Calculated properties

Ca₂Ti₂O₅Se₂ (space group No. 12) / r²SCAN / V/N 16.1 Å³/atom
Tl₂Ca₂RuO₆ (space group No. 12) / r²SCAN / V/N 15.8 Å³/atom
TbCu(SO₄)(OH)₃ (space group No. 62) / r²SCAN / V/N 10.6 Å³/atom; vs experimental value: volume = 10.64 Å³/atom (223 K, diffraction)
Tl₂HgBe₂Cl₆ (space group No. 2) / r2SCAN+rVV10 / V/N 27.3 Å³/atom
Hf₂Mn₃Ni (space group No. 166) / r²SCAN / V/N 15.5 Å³/atom
NaZnPO₄ (space group No. 14) / r²SCAN / V/N 13.6 Å³/atom; vs experimental value: volume = 12.75 Å³/atom (diffraction)
Rb₃U₂TiS₆ (space group No. 12) / r2SCAN+rVV10 / V/N 26.1 Å³/atom
Sc8C3O (space group R-3m) / r²SCAN / V/N 17.0 Å³/atom